Simulation summary

orthorhombic WMo (Cmmm, #65), under uniaxial strain of +1.6% in the [001] direction, other dimensions fixed by PET-OMat-S (machine-learned potential) (remark: without LO-TO splitting) => ω$_{max}$(Γ) 228 1/cm
rhombohedral Cr$_{3}$VSi$_{4}$ (R3, #146) by MACE-MPA-0 (machine-learned potential) (remark: without LO-TO splitting) => ω$_{max}$(Γ) 423 1/cm
orthorhombic SnGeO$_{4}$ (Cmmm, #65), -1% isotropic strain within the (001) plane by PBE (remark: without LO-TO splitting) => ω$_{max}$(Γ) 762 1/cm
hexagonal ScAgO$_{2}$ (P6$_{3}$/mmc, #194) by PBE (remark: without LO-TO splitting) => ω$_{max}$(Γ) 641 1/cm
rhombohedral Mg$_{2}$TiSiO$_{6}$ (R3, #146), under 9 GPa pressure by PBE (remark: without LO-TO splitting) => ω$_{max}$(Γ) 743 1/cm
trigonal HfSSe (P3m1, #156), strained +4.5% in shear between [1-100] and [11-20] by PBE+D3(BJ) (remark: without LO-TO splitting) => ω$_{max}$(Γ) 305 1/cm
orthorhombic HgZnSeTe (Pmm2, #25) by PBE+D3 (remark: without LO-TO splitting) => ω$_{max}$(Γ) 184 1/cm
cubic WO$_{3}$, +1.5% [111] uniaxial strain by PET-MAD-S 1.6 (machine-learned potential) (remark: without LO-TO splitting) => ω$_{max}$(Γ) 565 1/cm
monoclinic CuGaW$_{2}$O$_{8}$ (P2, #3) by PET-OMat-S+D3(BJ) (machine-learned potential) (remark: without LO-TO splitting) => ω$_{max}$(Γ) 826 1/cm
tetragonal TaVSe$_{5}$ (I4mm, #107) by PET-OMat-S (machine-learned potential) (remark: without LO-TO splitting) => ω$_{max}$(Γ) 277 1/cm
orthorhombic Ga$_{2}$AlAs$_{2}$Sb (Imm2, #44) by r2SCAN (remark: without LO-TO splitting) => ω$_{max}$(Γ) 362 1/cm
TaAs (I41md), -1% biaxial strain in the (001) plane by PBE (remark: without LO-TO splitting) => ω$_{max}$(Γ) 252 1/cm [experiment: unstrained TaAs (non-centrosymmetric body-centred tetragonal, I41md): highest zone-centre phonon 260.9 cm⁻¹ (single crystal, 300 K, polarized Raman scattering)]
monoclinic PtPdNi$_{2}$ (C2/m, #12) by EAM (force field) (remark: without LO-TO splitting) => ω$_{max}$(Γ) 264 1/cm
tetragonal In$_{3}$P$_{2}$As (I-4m2, #119) by PET-OMat-S (machine-learned potential) (remark: without LO-TO splitting) => ω$_{max}$(Γ) 302 1/cm
rhombohedral InScN$_{2}$ (R3m, #160) by LDA (remark: without LO-TO splitting) => ω$_{max}$(Γ) 605 1/cm
tetragonal Hf$_{2}$SiMoN$_{4}$ (P4mm, #99) by PET-OMat-S (machine-learned potential) (remark: without LO-TO splitting) => ω$_{max}$(Γ) 720 1/cm